SrCaO4 (space group P2/c) / HSEsol / minimum optical phonon frequency ω_min at the Γ point (imaginary modes negative) 99.41 cm^-1
chalcopyrite MgSiN2 (space group I-42d), at 10 GPa / DFT (PBEsol) / minimum optical phonon frequency ω_min at the Γ point (imaginary modes negative) 302.4 cm^-1 / isotropic average of the lattice thermal conductivity tensor at 300 K 65.98 W/(m·K) / in-plane (⊥ c) lattice thermal conductivity at 300 K 69.56 W/(m·K) / lattice thermal conductivity in the c direction at 300 K 58.80 W/(m·K) / average lattice thermal conductivity of the isotopically pure crystal at 300 K 70.20 W/(m·K); vs experiment: MgSiN2 (Pna21) at ambient pressure: thermal conductivity = 23 W/(m K) (polycrystal, 300 K), thermal conductivity = 23 W/(m K) (ceramic, 300 K)
ScNi2Si2 (space group I4/mmm) / optPBE-vdW / minimum optical phonon frequency ω_min at the Γ point (imaginary modes negative) 157.9 cm^-1
V₅Al (space group Cmmm), at a pressure of 10 GPa / hybrid DFT (HSE06) / minimum optical phonon frequency ω_min at the Γ point (imaginary modes negative) 168.2 cm^-1